Simulation summary

* Al2NPSn6 [C2/m]: DFT (r2SCAN) volume 22.0 Å³/atom
* CaO2 [I4/mmm]: DFT (PBEsol) volume 11.9 Å³/atom
* CoCuTi [I4mm], at 2.5 gigapascals: EAM (force field) (remark: doubtful: it relaxed to a cell whose proportions differ from the given one's by over 8%) volume 13.2 Å³/atom
* Al2CrNi [P4/mmm]: DFT (r2SCAN) volume 12.8 Å³/atom
* C4MoSi2Ta [P3m1], at 4 gigapascals: vdW-DF3-opt1 volume 11.6 Å³/atom
* BiRuO3 [Pm-3m]: rev-vdW-DF2 volume 12.4 Å³/atom
* Rh5Sn3 [Cmmm], -3.6% equibiaxial strain in (001): DFT (r2SCAN) volume 15.4 Å³/atom
* C6H6F8O6 [C2/c], at 2 gigapascals: r2SCAN+D3(BJ) volume 9.1 Å³/atom; vs measured: C6H6F8O6 (C2/c) at ambient pressure: volume 11.06 Å³/atom (293 K, diffraction)
* pyrochlore Mo2O7Y2: SevenNet-l3i5 (machine-learned potential) volume 12.9 Å³/atom; vs measured: volume 12.17 Å³/atom (diffraction)
* Ag3AuCd2O8 [P-1]: DFT (r2SCAN) volume 12.5 Å³/atom
* CLiN [Pmmn]: hybrid DFT (HSE06) volume 12.1 Å³/atom; vs measured: CLiN (Pnma): volume 17.69 Å³/atom (diffraction)
* AgCl5Mg2 [Cmcm]: PBE0-1/3 volume 23.1 Å³/atom
* InGa2 [I4/mmm], +3% uniaxial strain along [100]: hybrid DFT (HSE06) (remark: doubtful: differences from other cells or methods may come from unequal k-meshes, smearings or other settings) volume 21.1 Å³/atom
* CaIn2Sb [P4/mmm]: hybrid DFT (HSE06) volume 27.3 Å³/atom
* C2N2O6S2 [C2/c], at 3 gigapascals: HSE06+D3(BJ) volume 11.3 Å³/atom
* Mg2Y3 [P4/mmm], at 3 GPa: optPBE-vdW volume 26.6 Å³/atom
* CoCuPt2 [P4/mmm]: DFT (r2SCAN) volume 13.4 Å³/atom
* O3Sr2Y [P-3m1], P3m1 ordering, 33% unlike pairs: DFT (PBEsol) volume 15.4 Å³/atom
* Ni3Sn4 [C2/m], [100] axis strained uniaxially by -2.4%: DFT (r2SCAN) volume 17.5 Å³/atom; vs measured: unstrained Ni3Sn4 (C2/m): volume 17.86 Å³/atom (diffraction)
* C5Nb6P [P-31m]: SevenNet-0 (machine-learned potential) volume 12.3 Å³/atom
* cubic CTi: PET-OMat-S (machine-learned potential) volume 10.2 Å³/atom; vs measured: volume 10.13 Å³/atom (diffraction)
* La4BiS7 [P-4m2], at 2 GPa: hybrid DFT (HSE06) volume 23.3 Å³/atom
* Cu2GeO4 [C2/c], -0.5% equibiaxial strain in (110): DFT (PBEsol) (remark: doubtful: it relaxed to a cell whose proportions differ from the given one's by over 8%) volume 10.8 Å³/atom
* Co3Zn2 [P4/mmm]: MACE-MPA-0 (machine-learned potential) volume 12.0 Å³/atom
* chalcopyrite As2CdSn, -1.5% equibiaxial strain in (110): DFT (r2SCAN) volume 27.9 Å³/atom
* Sn2TiS6 [P-31m]: rev-vdW-DF2 volume 21.9 Å³/atom
* FeTe [P63/mmc]: WC volume 18.8 Å³/atom; vs measured: volume 17.67 Å³/atom (diffraction)
* Mn2Fe3Pt2Pd [Pmm2]: DFT (PBEsol) (remark: not the ground state) volume 13.4 Å³/atom
* Cr2CN [Pmmn]: DFT (r2SCAN) volume 8.2 Å³/atom
* ordered Mg0.25Cd0.75Se0.75Te0.25 [Pmm2], +1% equibiaxial strain in (001): DFT (PBEsol) volume 23.4 Å³/atom
* AgCo2Sb4 [R-3m]: DFT (r2SCAN) volume 20.1 Å³/atom
* CuS4Zn3 [P-43m], [111] axis strained uniaxially by +3%: DFT (r2SCAN) volume 19.2 Å³/atom